DFT results

- Ta2Ca2O7 (space group C2): r²SCANh volume 12.8 Å³/atom; vs observed: Ta2Ca2O7 (Fd-3m): volume 12.67 Å³/atom (diffraction)
- hcp Sc: BLYP isotropic shear modulus 30.4 GPa, isotropic Young's modulus 76.5 GPa, isotropic Poisson's ratio 0.256, elastic constant C11 95.1 GPa, elastic constant C12 34.6 GPa, elastic constant C13 28.6 GPa; vs observed: shear modulus 29.1 GPa (α, close-packed hexagonal, 300 K), Young's modulus 75.2 GPa (298 K), Poisson's ratio 0.28 (α), C11 99.3 GPa (α, hcp, 300 K), C12 39.7 GPa (hexagonal, single crystal, 298 K), C13 29.4 GPa (hcp, single crystal, 298 K)
- PdI2O6 (space group Pbca): r²SCAN+D3 volume 14.6 Å³/atom; vs observed: volume 14.76 Å³/atom (293 K, diffraction)
- monoclinic CuO (space group C2/c): BLYP (remark: the same as without the splitting, since it is a metal in BLYP) highest phonon at Γ with LO-TO splitting 503 cm⁻¹